Simulation summary

DFT (LDA) predicts that CdMg5O6 (cadmium magnesium oxide) (space group Cm) has an atomic volume of 12.2 Å³/atom.
DFT (r2SCAN) predicts that Bi2ScAlO6 (space group P4/mmm) (at 8 GPa) has an atomic volume of 11.5 Å³/atom.
DFT (PBE) predicts that NiVGe2Si2 (space group F222) has an atomic volume of 13.9 Å³/atom.
DFT (PBEsol) gives VFe3N (space group P4/mmm) (-1% biaxial strain in the (110) plane) (remark: doubtful) an atomic volume of 10.1 Å³/atom.
DFT (PBE) predicts that Mg3Cu3Sb4 (magnesium copper antimonide) (space group P-43m) has an atomic volume of 25.0 Å³/atom.
DFT (PBE) gives cubic perovskite MoBaO3 an atomic volume of 13.5 Å³/atom.
DFT (PBE) gives ZrMoN2 (zirconium molybdenum nitride) (space group P-3m1) an atomic volume of 11.1 Å³/atom.
EAM (force field) predicts that the Fe-Co-Ni compound Fe8Co5Ni3 (space group P2/m) (-1.6% biaxial strain in the (001) plane) (remark: doubtful: it relaxed to a cell whose proportions differ from the given one's by over 8%) has an atomic volume of 11.3 Å³/atom.
Measurements on TiBO3 (R-3c) find a volume of 9.42 Å³/atom (diffraction). PET-OMat-S (machine-learned potential) gives calcite-type TiBO3 an atomic volume of 9.6 Å³/atom.
As measured, CuZn (Pm-3m) has a volume of 12.77 Å³/atom (diffraction). PET-OMAD-S (machine-learned potential) predicts that CuZn (space group P4/mmm) has an atomic volume of 12.3 Å³/atom.
r2SCAN+rVV10 predicts that ScNbZr2F6 (scandium niobium zirconium fluoride) (space group Amm2) (remark: doubtful: the cell's symmetry or starting geometry may have kept it from a lower structure) has an atomic volume of 15.2 Å³/atom.
DFT (PBE) gives Cu2InScO4 (copper indium scandium oxide) (space group P2/m) an atomic volume of 13.8 Å³/atom.
DFT (PBE) gives Mg2ZnO3 (magnesium zinc oxide) (space group P-6m2) (+2.4% uniaxial strain along [1-100]) an atomic volume of 11.6 Å³/atom.
DFT (PBEsol) gives ScCuOTe (space group Pmm2) (+1% biaxial strain in the (001) plane) an atomic volume of 17.9 Å³/atom.
PET-MAD-S 1.6 (machine-learned potential) predicts that SrHfBi2Sb4 (space group P4/mmm) (+1% biaxial strain in the (001) plane) has an atomic volume of 28.4 Å³/atom.
DFT (PBEsol) gives K2PtC2 (potassium platinum carbide) (space group P-3m1) (-2% biaxial strain in the (0001) plane) an atomic volume of 22.5 Å³/atom.